Band gap: calculated and measured

UCoSn (P-62m): calculated: DFT-r2SCAN 0.00 eV; DFT-PBEsol 0.00 eV; DFT (LDA) 0.00 eV; PBEsol+SOC 0.00 eV | expt.: 0 eV (ZrNiAl type, a metal, no gap)
CePd2Al3 (P6/mmm): calculated: DFT-r2SCAN 0.00 eV | expt.: 0 eV (a metal, no gap)
A15 V3Ga: calculated: GW (G0W0@PBEsol) 0.00 eV; DFT-HSE06 0.00 eV; DFT-r2SCAN 0.00 eV; DFT (LDA) 0.00 eV; DFT-PBEsol 0.00 eV | expt.: 0 eV (a metal, no gap)
double perovskite La2ZnTiO6: calculated: GW (G0W0@r2SCAN) 5.00 eV; DFT-PBE 2.97 eV; DFT-HSE06 4.69 eV; DFT-PBEsol 2.94 eV; PBE0 5.44 eV | expt.: 3.9 eV (powder, diffuse reflectance)
Mo4P3 (Pnma): calculated: DFT-r2SCAN 0.00 eV | expt.: 0 eV (a metal, no gap)
bixbyite Sc2O3: calculated: DFT (LDA) 3.77 eV; PBE0 6.47 eV; GW (G0W0@r2SCAN) 6.48 eV; DFT-r2SCAN 4.44 eV; DFT-PBE 3.87 eV | expt.: 6.3 eV (bixbyite); 6.0 eV (cubic); 5.7 eV; 5.9 eV (single crystal)
CrB-type YGe (Cmcm): calculated: DFT-HSE06 0.00 eV; DFT-PBEsol 0.00 eV; DFT-PBE 0.00 eV; optB86b-vdW 0.00 eV; DFT-r2SCAN 0.00 eV | expt.: 0 eV (metallic, no gap)
A15 V3Au (Pm-3n): calculated: DFT (LDA) 0.00 eV; DFT-PBE 0.00 eV; DFT-PBEsol 0.00 eV; GW (G0W0@PBEsol) 0.00 eV; vdW-DF-cx 0.00 eV | expt.: 0 eV (A15, a metal, no gap)